DFT results

Compound, Symmetry, System, Method, Remark, V/N [Å3/atom], experiment
hexagonal K₂SeS, "P6₃mc, no. 186", -, PET-OMAD-S (machine-learned potential), -, 31, -
orthorhombic F, "Cmce, no. 64", -, PBEsol+D3(BJ), doubtful: it relaxed to a cell whose proportions differ from the given one's by over 8%, 14, -
trigonal SrIr₂O₆, "P3̄1m, no. 162", -, SevenNet-0 (machine-learned potential), -, 14, -
monoclinic TaOBr₂I, "C2/m, no. 12", -, rVV10, -, 28, -
tetragonal W₅TiAl₂, "P4̄m2, no. 115", -, DFT (PBEsol), -, 15, -
trigonal Ti₂SSeTe₂, "P3m1, no. 156", -1.2% (0001) biaxial strain, rVV10, -, 24, -
antiperovskite Sc₃InN, -, -2% uniaxial strain parallel to [111], DFT (PBEsol), -, 17, unstrained Sc3InN (Pm-3m): volume 17.60 Å³/atom (diffraction)
Mg2Ni, I4/mcm, -, SevenNet-l3i5 (machine-learned potential), -, 17, Mg2Ni (P6222): volume 17.17 Å³/atom (diffraction)
tetragonal V₃S₂, "I4/mmm, no. 139", -, r2SCAN+rVV10, -, 15, -
GeSb2STe3, R3m, -, r2SCAN+rVV10, -, 29, -
orthorhombic LaPdAs, "Cmcm, no. 63", -, DFT (PBEsol), -, 22, -
orthorhombic Ga₅Al₃Sb₄As₄, "Amm2, no. 38", -3% uniaxial strain parallel to [100], r2SCAN meta-GGA, -, 25, -
orthorhombic TaPdIn, "Cmcm, no. 63", -, r2SCAN meta-GGA, -, 18, -
2H-SiC, P63mc, -, DFT-LDA, -, 10, volume 10.34 Å³/atom (diffraction)
rhombohedral Ga₇P₄Sb₃, "R3m, no. 160", -, PET-OMat-S (machine-learned potential), -, 25, -
CaO2, C2/c, -, SCAN, -, 13, -
K3AlGa2O6, C2/m, -, MACE-MPA-0 (machine-learned potential), -, 12, -
rhombohedral WPt₅, "R32, no. 155", -, r2SCAN meta-GGA, -, 15, -
CsRbCdSnCl6, R3, -, r2SCAN+rVV10, -, 30, -
hexagonal CoCu₂, "P6̄2m, no. 189", -, r2SCAN+rVV10, -, 11, -
CdZn3S3Te, P3m1, -, r2SCAN meta-GGA, -, 23, -
Au2Ni2AsP, P4mm, -, PET-OMat-S (machine-learned potential), -, 15, -
orthorhombic SrPdAu₄, "Amm2, no. 38", -, HSE06 hybrid DFT, -, 21, -
rhombohedral La₄Sc, "R3̄m, no. 166", -, HSE03, -, 36, -
Ti3Te, P63/mmc, -, OFR2, -, 17, -
tetragonal Ca₃Mg₂Al, "P4/mmm, no. 123", -, DFT (PBEsol), -, 28, -
orthorhombic PbZn₃SeTe₃, "Pmm2, no. 25", -, HSE06 hybrid DFT, -, 31, -
tetragonal Ag₂CuSbTe₄, "I4̄2m, no. 121", +1% uniaxial strain parallel to [100], PET-OMAD-S (machine-learned potential), -, 31, -
tetragonal PdNiGe, "P4/nmm, no. 129", +0.5% uniaxial strain parallel to [110], DFT-LDA, -, 13, -
LaScGa2, P4/mmm, -, DFT (PBEsol), -, 22, -
β-Li₃Sb, -, -, DFT (PBEsol), -, 17, volume 17.64 Å³/atom (diffraction)
rhombohedral YTiN₂, "R3̄m, no. 166", -, HSE06 hybrid DFT, -, 12, -